In the lab, Se (P3221) at ambient pressure shows a smallest direct gap of 1.95 eV (at an unstated temperature). At the HSE06+D3 level, rhombohedral Se in R3̄, #148 (at 4 GPa) shows a theoretical min. direct gap of 1.964 eV.
According to PBEsol, trigonal InGa₃PBi₃ in P3m1, #156 has a lowest ω_opt(Γ) (< 0 if imaginary) of 19.35 cm^-1.
According to PBEsol, Ti3InN in Pmmm (remark: without LO-TO splitting) has a highest Γ-point phonon frequency of 689 cm^-1.
According to PBEsol, Ca2SnTe3 in P-3m1 has a volume of 31.4 A^3/atom.